Calculated properties

compound	symmetry	case	theory	remark	maximum zone-center phonon frequency (no LO-TO splitting) [cm⁻¹]	experiment
Ca2CdSbBi	Cmc2_1, #36	-	DFT-PBEsol	without LO-TO splitting	228	-
Ti2V2CN3	Pm, #6	-	PET-MAD-S 1.6 (machine-learned potential)	without LO-TO splitting	687	-
Sn2SeS	I4_1/amd, #141	-	PET-OMat-S (machine-learned potential)	without LO-TO splitting	163	-
scheelite-type BaMoO4	-	uniaxial strain ε = +0.8% along [100]	DFT-PBEsol	without LO-TO splitting	892	unstrained BaMoO4 (I41/a): highest zone-centre phonon = 892 cm⁻¹ (spontaneous Raman)
CaCu2Zn2	I4/mmm, #139	-	HSE12s	without LO-TO splitting	193	-
SrYAgSe3	Cmcm	-	DFT-PBEsol	without LO-TO splitting	193	-
Sc2AuGa3	P3m1	-	DFT-HSE06	without LO-TO splitting	255	-
BeCuGaTe3	Cm, #8	-	DFT-HSE06	without LO-TO splitting	471	-
Ti2HfCN2	Imm2	-	PET-OMAD-S (machine-learned potential)	without LO-TO splitting	684	-
Ag3SbO4	P-43n, #218	-	PET-OMat-S (machine-learned potential)	without LO-TO splitting	637	-
Cu2HgTiSe4	I-42m, #121	-	PET-OMat-S (machine-learned potential)	without LO-TO splitting	312	-
Rb3YCl6	R-3, #148	lattice parameters set to Rb3YBr6 values	DFT-HSE06	without LO-TO splitting	238	-
Mo2CP	P6_3/mmc, #194	-	MACE-MPA-0 (machine-learned potential)	without LO-TO splitting	441	-
In2Ga2S3Se	P3m1	-	r2SCAN+D3(BJ)	without LO-TO splitting	333	-
Ta3Cr	P4/mmm	-2% biaxial strain in the (100) plane	DFT-HSE06	without LO-TO splitting	276	-
Ba4LiZn	P4/mmm, #123	-	DFT-PBEsol	without LO-TO splitting	240	-